mBEEF gives ZnTaNi2 [P4/mmm, #123] a mean atomic volume of 12.6 Å³ per atom.
r2SCAN meta-GGA gives RbGaHf2O6 [P4/mmm, #123] a mean atomic volume of 14.4 Å³ per atom.
r2SCAN+rVV10 predicts that W2TiMoTe8 [P3m1] (-0.8% uniaxial strain along [1-100]) has a mean atomic volume of 26.2 Å³ per atom.
HSE06 hybrid DFT gives Mn5Fe2Pd7 [P4/mmm, #123] (remark: not the ground state; doubtful: the cell isn't fully relaxed) a mean atomic volume of 15.3 Å³ per atom.
PET-OMAD-S (machine-learned potential) gives In5Al3As5Sb3 [R3m, #160] a mean atomic volume of 28.4 Å³ per atom.
PET-OMat-S+D3(BJ) (machine-learned potential) gives alpha-selenium dioxide a mean atomic volume of 15.1 Å³ per atom. In the lab, it shows a volume of 14.58 Å³/atom (139 K, diffraction).
SevenNet-0 (machine-learned potential) gives Rh4Zn3Sn [I4/mmm, #139] a mean atomic volume of 14.7 Å³ per atom.
Stillinger-Weber (force field) predicts that ordered ZnSe0.2Te0.8 [I-4m2, #119] has a mean atomic volume of 27.2 Å³ per atom.
r2SCAN meta-GGA predicts that Y2Ga2Se [R-3m, #166] (+3% equibiaxial strain in (0001)) has a mean atomic volume of 23.1 Å³ per atom.
r2SCAN meta-GGA predicts that Ti5W4 [I4/mmm, #139] has a mean atomic volume of 16.4 Å³ per atom.
r2SCAN+D3(BJ) gives S8O [Pca21] (at 8 GPa) a mean atomic volume of 17.6 Å³ per atom. When S8O (Pca21) at ambient pressure is measured, the volume is 23.66 Å³/atom (diffraction).
HSE06 hybrid DFT predicts that RbCuF6 [R-3, #148] has a mean atomic volume of 15.8 Å³ per atom.
r2SCAN+D3(BJ) predicts that In3GaTe2Se2 [R3m, #160] has a mean atomic volume of 31.3 Å³ per atom.
r2SCAN+D3(BJ)-ATM predicts that PdAl2 [Fm-3m, #225] (at a pressure of 8 GPa) has a mean atomic volume of 16.0 Å³ per atom.
MACE-MPA-0 (machine-learned potential) predicts that manganese tetraboride [Pnnm, #58] (+0.75% [001] uniaxial strain) has a mean atomic volume of 7.3 Å³ per atom. In experiments on unstrained MnB4 (C2/m), the volume is 7.33 Å³/atom (diffraction).
r2SCAN meta-GGA predicts that Sn2Ge5Te7 [R-3m, #166] (+1% [0001] uniaxial strain) has a mean atomic volume of 28.3 Å³ per atom.
DFT (PBEsol) gives hexagonal ZrO [P-62m] (at 20 GPa) a mean atomic volume of 11.7 Å³ per atom. In experiments on ZrO (Fm-3m) at ambient pressure, the volume is 12.33 Å³/atom (diffraction).
SCAN predicts that ordered W0.75Mo0.25Mn2 [P3m1, #156] has a mean atomic volume of 11.9 Å³ per atom.
vdW-DF2 gives FePtAgCu [I-4m2, #119] a mean atomic volume of 15.9 Å³ per atom.
DFT (PBEsol) gives CuAl8 [I4/mmm] (+2% biaxial strain in the (001) plane) a mean atomic volume of 15.9 Å³ per atom.
PET-OMAD-S (machine-learned potential) predicts that Mg5PbSSe5 [R3, #146] has a mean atomic volume of 27.1 Å³ per atom.
r2SCAN meta-GGA predicts that YNiIn [C2/m, #12] has a mean atomic volume of 20.7 Å³ per atom.
MACE-MPA-0+D3(BJ) (machine-learned potential) predicts that IrSbTe [P213, #198] has a mean atomic volume of 21.9 Å³ per atom.
DFT (PBEsol) predicts that BaPtO3 [P6322] has a mean atomic volume of 16.9 Å³ per atom.
r2SCAN meta-GGA predicts that 2H-zinc selenide has a mean atomic volume of 22.8 Å³ per atom. When ZnSe (P63mc) is measured, the volume is 22.39 Å³/atom (diffraction).
DFT (PBEsol) predicts that Ba7Bi3S2 [I4/mmm, #139] has a mean atomic volume of 41.8 Å³ per atom.
DFT (PBEsol) gives UCo2 [Fd-3m, #227] a mean atomic volume of 13.2 Å³ per atom. As measured, it has a volume of 14.16 Å³/atom (diffraction).
MACE-MPA-0 (machine-learned potential) gives Pb4Sn2SeTe5 [P3m1, #156] a mean atomic volume of 33.7 Å³ per atom.
DFT-LDA gives NiAs-type niobium monosulfide [P63/mmc, #194] (NiAs-type starting geometry) a mean atomic volume of 14.9 Å³ per atom. When it is measured, the volume is 15.42 Å³/atom (diffraction).
DFT (PBEsol) gives InLiS [R-3m, #166] a mean atomic volume of 23.2 Å³ per atom.
DFT (PBEsol) predicts that MoPdS4 [P21/c, #14] has a mean atomic volume of 16.1 Å³ per atom.
LDA+SOC predicts that ScTa2Ga4 [I4/mmm, #139] (+0.75% equibiaxial strain in (001)) has a mean atomic volume of 16.5 Å³ per atom.